{"formula": "C14 ZrMn2", "sg": "P63/mmc", "xc": "DFT (PBEsol)", "enthalpy of formation [eV/atom]": -0.23, "lab value": "formation enthalpy = -66.6 kJ/mol (high-temperature drop calorimetry)"}
{"formula": "monoclinic HfSe₄V", "sg": "No. 12", "case": "isolated sheet, 1L", "xc": "PET-OMat-S (machine-learned potential)", "remark": "doubtful: it includes the strain energy of another functional's geometry", "enthalpy of formation [eV/atom]": -0.96}
{"formula": "monoclinic ordered Ta₀.₆Nb₀.₄C", "sg": "No. 12", "xc": "r2SCAN meta-GGA", "enthalpy of formation [eV/atom]": -0.72}
{"formula": "ZrTiSe4", "sg": "P2/m", "xc": "vdW-DF-C09", "remark": "doubtful: it includes the strain energy of another functional's geometry", "enthalpy of formation [eV/atom]": -1.30}
{"formula": "Al4GeO8", "sg": "C2/m", "xc": "SevenNet-l3i5 (machine-learned potential)", "enthalpy of formation [eV/atom]": -2.70}
{"formula": "trigonal CSi₉Sn₂", "sg": "No. 143", "xc": "MACE-MPA-0 (machine-learned potential)", "enthalpy of formation [eV/atom]": 0.16}
{"formula": "smithsonite (zinc carbonate)", "sg": "No. 167", "xc": "DFT (PBE)", "enthalpy of formation [eV/atom]": -1.54, "lab value": "formation enthalpy = -812.78 kJ/mol (smithsonite, 298 K)"}
{"formula": "B1 strontium sulfide", "xc": "DFT (PBE)", "enthalpy of formation [eV/atom]": -2.16, "lab value": "formation enthalpy = -113.1 kcal/mol (298 K)"}
{"formula": "monoclinic AsNb₃P₂", "sg": "No. 5", "xc": "DFT (PBE)", "enthalpy of formation [eV/atom]": -0.91}
{"formula": "orthorhombic ordered Sn₀.₅Ge₀.₅", "sg": "No. 51", "xc": "r2SCAN+SOC", "remark": "doubtful: it includes the strain energy of another functional's geometry", "enthalpy of formation [eV/atom]": 0.07}
{"formula": "orthorhombic Ge₆PbSi₄Sn", "sg": "No. 21", "xc": "DFT (PBE)", "enthalpy of formation [eV/atom]": 0.12}
{"formula": "hexagonal AsKMg₄O₃", "sg": "No. 187", "xc": "DFT (PBE)", "enthalpy of formation [eV/atom]": -1.69}
{"formula": "orthorhombic HfNbSi₈Ta₆", "sg": "No. 38", "xc": "DFT-LDA", "remark": "doubtful: it includes the strain energy of another functional's geometry", "enthalpy of formation [eV/atom]": -0.33}
{"formula": "monoclinic cesium hydrogen selenate", "sg": "No. 14", "xc": "SevenNet-0 (machine-learned potential)", "enthalpy of formation [eV/atom]": -1.17}
{"formula": "Y2Ni2Ge", "sg": "Immm", "xc": "DFT (PBEsol)", "enthalpy of formation [eV/atom]": -0.66}
{"formula": "HfWC", "sg": "P3m1", "xc": "DFT-LDA", "remark": "doubtful: it includes the strain energy of another functional's geometry", "enthalpy of formation [eV/atom]": -0.45}
{"formula": "Na4H3F", "sg": "Pm-3m", "xc": "r2SCAN+D3(BJ)", "enthalpy of formation [eV/atom]": -0.98}
{"formula": "monoclinic C₅GeSi₄Sn₂", "sg": "No. 8", "xc": "DFT (PBEsol)", "enthalpy of formation [eV/atom]": 0.38}
{"formula": "monoclinic Cd₃STe₂", "sg": "No. 8", "xc": "LAK", "remark": "doubtful: it includes the strain energy of another functional's geometry", "enthalpy of formation [eV/atom]": -0.67}
{"formula": "orthorhombic ordered In₀.₅Ga₀.₅Te", "sg": "No. 23", "xc": "MACE-MPA-0 (machine-learned potential)", "enthalpy of formation [eV/atom]": -0.29}
{"formula": "rhombohedral ordered Ga₀.₅Al₀.₅N", "sg": "No. 166", "xc": "DFT-LDA", "remark": "doubtful: it includes the strain energy of another functional's geometry", "enthalpy of formation [eV/atom]": -0.98}
{"formula": "monoclinic GeNa₄OS₅Si", "sg": "No. 8", "xc": "r2SCAN meta-GGA", "remark": "doubtful: it includes the strain energy of another functional's geometry", "enthalpy of formation [eV/atom]": -1.29}
{"formula": "monoclinic Al₅As₃PSb", "sg": "No. 8", "xc": "PET-OMat-S (machine-learned potential)", "enthalpy of formation [eV/atom]": -0.42}
{"formula": "orthorhombic Ga₂In₂SeTe₃", "sg": "No. 42", "xc": "PET-OMAD-S (machine-learned potential)", "enthalpy of formation [eV/atom]": -0.31}
{"formula": "RhSi", "sg": "P21/c", "xc": "DFT (PBEsol)", "remark": "doubtful: it includes the strain energy of another functional's geometry", "enthalpy of formation [eV/atom]": -0.87, "lab value": "RhSi (P213): formation enthalpy = -122.17 kJ/mol"}
{"formula": "monoclinic AsBr₂PPd₂", "sg": "No. 4", "xc": "DFT (PBEsol)", "remark": "doubtful: it includes the strain energy of another functional's geometry", "enthalpy of formation [eV/atom]": -0.20}
{"formula": "1T-platinum diselenide", "xc": "PBE+D3(BJ)", "enthalpy of formation [eV/atom]": -0.37}
{"formula": "hexagonal N₂NbTi", "sg": "No. 187", "xc": "DFT (PBE)", "enthalpy of formation [eV/atom]": -1.30}
{"formula": "cubic ordered Mg₀.₇₅Hg₀.₂₅Te", "sg": "No. 215", "xc": "RPBE", "enthalpy of formation [eV/atom]": -0.76}
{"formula": "rhombohedral IrO₃Ti", "sg": "No. 161", "xc": "DFT-LDA", "remark": "doubtful: it includes the strain energy of another functional's geometry", "enthalpy of formation [eV/atom]": -1.99}
{"formula": "trigonal MgS₆Se₂Zn₇", "sg": "No. 156", "xc": "r2SCAN meta-GGA", "enthalpy of formation [eV/atom]": -1.02}
{"formula": "monoclinic BiBr₂P₂V", "sg": "No. 6", "xc": "r2SCAN meta-GGA", "remark": "doubtful: it includes the strain energy of another functional's geometry", "enthalpy of formation [eV/atom]": -0.30}